formula  symmetry  observed  theory  result
TlTaO3  Fd-3m  -  HSE06  computed min. direct gap 1.99 eV; bandgap calculated with spin–orbit coupling (SOC) 0.94 eV
Ba2SiO4  I-43d  Ba2SiO4 (Pnma): density = 5.48 g/cm³ (Eu2+-activated phosphor)  r2SCAN0  computed min. direct gap 5.13 eV; bandgap calculated with spin–orbit coupling (SOC) 5.13 eV; ρ 5.17 g/cm^3; signed distance to the hull of all other phases (positive above) 415 meV/atom
magnesium cadmium sulfide MgCd4S5  I-4  -  HSE06  computed min. direct gap 2.59 eV
AgZn2BO4  I-42m  -  HSE06  computed min. direct gap 3.06 eV; bandgap calculated with spin–orbit coupling (SOC) 2.05 eV; ρ 6.22 g/cm^3; signed distance to the hull of all other phases (positive above) 59 meV/atom
GdScO3  Pnma  -  HSE06  computed min. direct gap 6.19 eV
barium gadolinium tungsten oxide Ba3Gd2W2O12  Pn-3m  -  HSE06  computed min. direct gap 3.84 eV; ρ 7.23 g/cm^3; signed distance to the hull of all other phases (positive above) 54 meV/atom
calcite-type AlBO3  R-3c  -  HSE06  computed min. direct gap 8.09 eV; ρ 3.61 g/cm^3; signed distance to the hull of all other phases (positive above) 26 meV/atom
Na2CuAsS4  C2  -  r2SCAN  computed min. direct gap 1.56 eV
La2TaNbO2N4  Pmn2_1  -  HSE06  computed min. direct gap 2.11 eV; bandgap calculated with spin–orbit coupling (SOC) 2.10 eV; ρ 8.00 g/cm^3; signed distance to the hull of all other phases (positive above) 13 meV/atom
Ca6CBi2  P-3m1  -  HSE06  computed min. direct gap 0.11 eV
GeS2  I-42d  GeS2 (orthorhombic, Fdd2): density = 2.94 g/cm³ (single crystal); GeS2 (phase not stated): band gap = 3.4 eV  HSE06  computed min. direct gap 3.88 eV; bandgap calculated with spin–orbit coupling (SOC) 3.78 eV; ρ 3.07 g/cm^3; signed distance to the hull of all other phases (positive above) 29 meV/atom
BaY4Si5O17  P2_1/m  -  HSE06  computed min. direct gap 6.68 eV; ρ 4.16 g/cm^3; signed distance to the hull of all other phases (positive above) 0 meV/atom
Ti2O2Te  I4/mmm  -  r2SCAN+U  computed min. direct gap 0.87 eV
Ba3GeO  P6_3/m  Ba3GeO (Pnma): optical gap = 0.58 eV (at an unstated temperature, by diffuse reflectance, on a polycrystal); Ba3GeO (orthorhombic inverse perovskite, Pnma): band gap = 0.58 eV (ceramic, 300 K, diffuse reflectance)  HSEsol  computed min. direct gap 1.05 eV; bandgap calculated with spin–orbit coupling (SOC) 1.02 eV; ρ 5.55 g/cm^3; signed distance to the hull of all other phases (positive above) 34 meV/atom
ZrAuGa  F-43m  -  HSE06  computed min. direct gap 1.01 eV
Cs4TlPb2BiO6  P2_1  -  HSE06  computed min. direct gap 2.15 eV; bandgap calculated with spin–orbit coupling (SOC) 1.63 eV; ρ 6.12 g/cm^3; signed distance to the hull of all other phases (positive above) 9 meV/atom
Hf4Zr2Ta6O27  Amm2  -  HSE06  computed min. direct gap 4.58 eV; ρ 7.36 g/cm^3; signed distance to the hull of all other phases (positive above) 13 meV/atom
Li2ZnAl2(CN2)5  C222  -  B3LYP  computed min. direct gap 5.39 eV; ρ 2.11 g/cm^3; signed distance to the hull of all other phases (positive above) 36 meV/atom
Rb2AgSbTe4  I-42m  -  HSE06  computed min. direct gap 1.07 eV; bandgap calculated with spin–orbit coupling (SOC) 0.91 eV; ρ 5.03 g/cm^3; signed distance to the hull of all other phases (positive above) 43 meV/atom
YHS  P-6m2  -  HSE06  computed min. direct gap 3.06 eV
NaBaTiNbO6  R3m  -  HSE06  computed min. direct gap 3.83 eV; bandgap calculated with spin–orbit coupling (SOC) 3.81 eV; ρ 5.23 g/cm^3; signed distance to the hull of all other phases (positive above) 22 meV/atom
OsGeSi  Cmce  -  r2SCAN  computed min. direct gap 0.22 eV
Li4Al2Ti5Nb4O25  P1  -  HSEsol  computed min. direct gap 4.06 eV; ρ 4.02 g/cm^3; signed distance to the hull of all other phases (positive above) 84 meV/atom
NaNb3O5F6  P6_322  -  r2SCANh  computed min. direct gap 4.68 eV; bandgap calculated with spin–orbit coupling (SOC) 4.37 eV; ρ 3.60 g/cm^3; signed distance to the hull of all other phases (positive above) 45 meV/atom
yttrium cyanamide (Y2(CN2)3)  C2/m  -  HSE06  computed min. direct gap 3.80 eV; bandgap calculated with spin–orbit coupling (SOC) 3.61 eV; ρ 3.53 g/cm^3; signed distance to the hull of all other phases (positive above) 19 meV/atom
barium lanthanum niobium oxide Ba2LaNbO6  P2_1/c  -  HSE06  computed min. direct gap 4.68 eV
thallium bismuth oxide TlBiO2  Cm  -  HSE06  computed min. direct gap 1.08 eV
cadmium zinc tin telluride CdZnSnTe4  I-4  -  r2SCAN  computed min. direct gap 0.96 eV
Pd3RuO8  R-3m  -  HSE06  computed min. direct gap 1.49 eV
zirconium tungsten oxide Zr2W2O7  Fd-3m  -  r2SCAN+U  computed min. direct gap 1.75 eV
mercury zinc antimonide HgZn3Sb8  P2_1  -  HSE06  computed min. direct gap 0.99 eV
potassium sodium lithium phosphide KNaLiP7  P2_12_12_1  -  HSE06  computed min. direct gap 2.98 eV